compound	symmetry	system	functional	remark	result	experimental value
trigonal HgCd2ZnO4	P3m1	-	HSE06 hybrid DFT	-	calculated min. direct gap 0.79 eV; calculated Eg (with SOC) 0.80 eV	-
ZnGaSnSb3	Imm2	(001) surface	r²SCAN+rVV10	-	surface energy per unit area 0.6 J m⁻²	-
orthorhombic LiBa3LaTeO8	Cmcm	(110) face	band alignment in G0W0 (on r²SCAN's bands)	the crystal distorts in a learned potential	IP (G0W0, most stable surface) 4.78 eV; E_vac − E_CBM (G_0W_0) -0.13 eV	-
Pb2PtSn3O12	P2/c	-	r²SCAN+rVV10	-	bulk modulus B0 180 GPa	-
monoclinic CoGaAl2O6	Pc	-	r2SCAN meta-GGA	-	modulus of rigidity 148 GPa; tensile modulus 372 GPa	-
trigonal Ti16N17	P-3m1	-	r²SCAN+rVV10	-	net magnetic moment μ 0.0 μB/atom	-
orthorhombic ZnBeTe2	Pmc2_1	-	r2SCAN meta-GGA	-	heat of formation -0.5 eV atom⁻¹	-
KZr2AsN2	P-3m1	-	r2SCAN meta-GGA	-	bulk modulus B0 105 GPa	-
monoclinic SrTi3O7	P2_1/m	H in an interstitial position	derived from HSE06, and from the study of a defect (r²SCAN, against HSE06's band edges, with one trapped carrier's self-interaction removed), and from the study of a defect (r²SCAN, against HSE06's band edges)	-	defect formation energy of hydrogen in the +1 charge state at the hydrogen donor transition level 1.53 eV	-
β-V2O5	P21/m	-	r²SCAN+U+rVV10	-	E_exf per unit area 24.5 meV/Å^2; E_exf (no vdW term) 6.3 meV/Å^2	-
cubic Ti2WRe	Fm-3m	face: (1 0 0)	r²SCAN, with faces that a learned potential relaxed and DFT didn't	-	E_f (5 nm NP, from slabs relaxed by MLIP, not DFT) 0.219 eV atom⁻¹	-
Ag3PTe4	Pmn21	-	HSE06 with spin-orbit coupling where it matters, at 300 K	-	density of states effective mass of holes calculated with the HSE06 hybrid functional 0.29 mₑ	-
triclinic NbO2(NO3)	P-1	-	rev-vdW-DF2	-	mass density 3.45 g cm⁻³; E_hull (compound itself excluded from the hull) 12 meV/atom	-
tetragonal Mg4Cd4Zn7GeSe16	P-4	-	HSEsol	-	calculated Eg (with SOC) 0.73 eV; mass density 4.85 g cm⁻³; E_hull (compound itself excluded from the hull) 57 meV/atom	-
tetragonal Ta14Nb8HgBi4	P4/mmm	-	r2SCAN meta-GGA	-	V/N 21 Å3/atom	-
beta-sulfur trioxide	P2_1/c	-	r2SCAN meta-GGA	-	mass density 2.38 g cm⁻³; E_hull (compound itself excluded from the hull) -185 meV/atom; cohesive energy (E_coh) 3.99 eV atom⁻¹	density 2.42 g/cm³ (asbestos-like form); SO3 (phase not stated): cohesive energy 1480.8 kJ/mol, or 3.8369 eV per atom (298 K)
tetragonal CaScMg7Sn	P4/nmm	-	r2SCAN meta-GGA	-	calculated band-gap energy 0.0 eV	-
monoclinic hafnium oxide	P2_1/c	-	r2SCAN meta-GGA	-	heat of formation -3.8 eV atom⁻¹	formation enthalpy -1144.7 kJ/mol (monoclinic, 298 K)
trigonal Sc2Hf5NbN8	P-3m1	-	r2SCAN meta-GGA	-	bulk modulus B0 265 GPa	-
LuRu2P2	I4/mmm	(001) surface	r2SCAN meta-GGA	-	WF 2.3 eV	-
fergusonite YNbO4	C2/c	(010) surface	r2SCAN meta-GGA	-	ionization potential (IP) 7.8 eV	-
rhombohedral K7NaSn8O12	R32	(10-11) face	r2SCAN meta-GGA	-	surface energy per unit area 0.5 J m⁻²	-
Ag	Amm2	-	r²SCAN+rVV10	-	mass density 9.53 g cm⁻³; E_hull (compound itself excluded from the hull) 80 meV/atom; cohesive energy (E_coh) 3.09 eV atom⁻¹; DOS(EF) 0.29 per eV per atom	Ag (Fm-3m): density 10.5 g/cm³ (bulk), cohesive energy 3 eV per atom (sublimation energy)
monoclinic MgBe3Se3S	Pm	-	r²SCAN+rVV10	-	net magnetic moment μ 0.0 μB/atom	-
orthorhombic dimanganese antimonide (Mn2Sb)	Cmcm	-	r2SCAN meta-GGA	-	V/N 19 Å3/atom	Mn2Sb (P4/nmm): volume 18.17 Å³/atom (diffraction)
KNaS4	I-42d	-	r²SCAN+rVV10	-	net magnetic moment μ 0.0 μB/atom	-
rhombohedral CuAl31As31I	R3m	(11-20) face	r2SCAN meta-GGA	-	surface energy per unit area 0.8 J m⁻²	-
rhombohedral Sr3MgCdSb2Te2	R3m	-	G0W0 with spin-orbit coupling	-	calculated band-gap energy 1.6 eV	-
tetragonal HfAu	P4/nmm	-	DFT (PBEsol)	-	bulk modulus B0 157 GPa	-
rhombohedral NiZr2N2Se2	R-3m	-	r2SCAN meta-GGA	-	highest magnetic moment on any atom 1.37 Bohr magnetons; saturation magnetization 0.00 T; energy gain of the FM state over the most stable alternative spin configuration -5 meV per magnetic atom	-
orthorhombic ScTi3Ru6Si2	Immm	(100) face	r2SCAN meta-GGA	-	surface energy per unit area 2.5 J m⁻²	-
rhombohedral Bi12In19RhO48	R-3	-	r²SCANh	-	net magnetic moment μ 0.0 μB/atom	-